Computed values

We ran HSE03 on AlNO4 (space group P6_3mc, no. 186) and found that its computed band gap Eg is 6.09 eV.

When hexagonal boron nitride is calculated with GW (G0W0 from PBE), the computed band gap Eg is 4.90 eV. As measured, it has a band gap of 5.8 eV (hexagonal, direct).

When ordered WSe0.25S1.75 (space group R3m, no. 160) (+1% biaxial strain in the (0001) plane) is calculated with HSE06@PBE, the computed band gap Eg is 1.36 eV.

We ran DFT (LDA) on In3As2Sb (space group I-4m2, no. 119) and found that its computed band gap Eg is 0.00 eV.

When diamond-cubic germanium is calculated with DFT (r2SCAN), the computed band gap Eg is 0.36 eV.

When LuY2O4Cl (space group P4/mmm, no. 123) is calculated with HSE06@PBE, the computed band gap Eg is 3.06 eV.

We ran WC on nickel (Ni) (space group Fd-3m, no. 227) (at 4.5 GPa) and found that its computed band gap Eg is 0.00 eV. As measured, Ni (Fm-3m) at ambient pressure has a band gap of 0 eV (a metal, no gap).

We ran DFT (PBEsol) on ordered GeS0.5Te0.5 (space group Pm, no. 6) (-1% biaxial strain in the (001) plane) and found that its computed band gap Eg is 0.00 eV.

When ordered Ta0.25Nb0.75C (space group Cmmm, no. 65) is calculated with PBEsol+SOC, the computed band gap Eg is 0.00 eV.

When wurtzite SiGe (space group P63mc) (-3.6% uniaxial strain along [0001]) is calculated with DFT (r2SCAN), the computed band gap Eg is 0.41 eV. Experiment gives Si0.5Ge0.5 (alloy, amorphous) an optical gap of 1.45 eV (film, hydrogenated a-Si,Ge:H, about 50 at.% Ge, glow discharge, Tauc plot).

We ran DFT (PBE) on Al2PSb (space group R3m) (-1% uniaxial strain along [0001]) and found that its computed band gap Eg is 0.37 eV.

When gallium sesquioxide (Ga2O3) (space group R-3, no. 148) is calculated with DFT (PBEsol), the computed band gap Eg is 2.70 eV. Measurements on Ga2O3 (β, C2/m) find a band gap of 4.8 eV (298 K).

When CdMnS2 (space group Cm, no. 8) is calculated with DFT (PBEsol), the computed band gap Eg is 0.42 eV. Experiment gives Mn0.5Cd0.5S (alloy) an optical gap of 2.24 eV (powder, direct-gap plot, (αhν)^2, diffuse reflectance Tauc plot).

We ran GW (G0W0 from PBE) on cubic barium metatitanate and found that its computed band gap Eg is 3.06 eV. Experimentally, it has a band gap of 3.41 eV (thermal gap from high-temperature equilibrium conductivity (above 600 C), conductivity minimum vs PO2).

When Bi3SbPO4Cl (space group Cm, no. 8) (+2.4% biaxial strain in the (001) plane) is calculated with DFT (PBE), the computed band gap Eg is 1.14 eV.

When WHfS2Te2 (space group P-6m2, no. 187) (on the lattice of WMoS2Te2) is calculated with DFT (LDA), the computed band gap Eg is 0.00 eV.

We ran HSE06@PBE on B6N5P (space group P-62m, no. 189) (at 4.5 GPa) and found that its computed band gap Eg is 1.30 eV.

We ran hybrid DFT (HSE06) on a 2D sheet of WTeO6 and found that its computed band gap Eg is 0.00 eV.

We ran PBE+D3(BJ) on AuBiCl4 (space group Cmmm, no. 65) and found that its computed band gap Eg is 0.85 eV.

When wurtzite beryllium selenide is calculated with GW (G0W0 from PBE), the computed band gap Eg is 4.51 eV. When BeSe (F-43m) is measured, the band gap is 4.2 eV.

We ran rSCAN on a 2D sheet of molybdenum dioxydibromide (MoO2Br2) and found that its computed band gap Eg is 1.56 eV.

When CsTlSnF6 (space group P3m1, no. 156) is calculated with HSE06@PBE, the computed band gap Eg is 6.32 eV.

We ran SCAN on tetragonal potassium acid fluoride (+0.75% uniaxial strain along [100]) and found that its computed band gap Eg is 7.56 eV.

When TiVC (space group P3m1, no. 156) is calculated with DFT (PBE), the computed band gap Eg is 0.00 eV.

We ran GW (G0W0 from PBEsol) on aluminum(III) oxide (Al2O3) (space group R-3, no. 148) (+1.6% biaxial strain in the (0001) plane) and found that its computed band gap Eg is 7.96 eV. Measurements on unstrained Al2O3 (α, R-3c) find a band gap of 8.7 eV (single crystal).

We ran DFT (r2SCAN) on CdSnO2 (space group P4mm, no. 99) and found that its computed band gap Eg is 0.83 eV.

When diniobium pentoxide (Nb2O5) (space group Pmmn, no. 59) is calculated with PBE0+D3(BJ), the computed band gap Eg is 4.35 eV. In the lab, Nb2O5 (phase not stated) shows a band gap of 3.4 eV (n-type).

We ran PBE0 on Sc4In3GaN8 (space group Pm, no. 6) and found that its computed band gap Eg is 2.90 eV.

When TiO2 (space group Fd-3m) (-0.75% biaxial strain in the (110) plane) is calculated with PBE0, the computed band gap Eg is 5.69 eV. Experimentally, unstrained TiO2 (phase not stated) has a band gap of 3.2 eV (pure).

We ran rev-vdW-DF2 on FeB2N3 (space group R32) (-1.6% biaxial strain in the (0001) plane) (remark: doubtful: the gap is so narrow that the bands may be crossed or inverted) and found that its computed band gap Eg is 0.04 eV.

When LaH2F (space group P6/mmm, no. 191) (+1.6% uniaxial strain along [11-20], other dimensions held) is calculated with DFT (PBEsol), the computed band gap Eg is 2.28 eV.

When Mn2FeNi3 (space group Pmmm, no. 47) (-2% uniaxial strain along [100]) is calculated with DFT (PBEsol), the computed band gap Eg is 0.00 eV.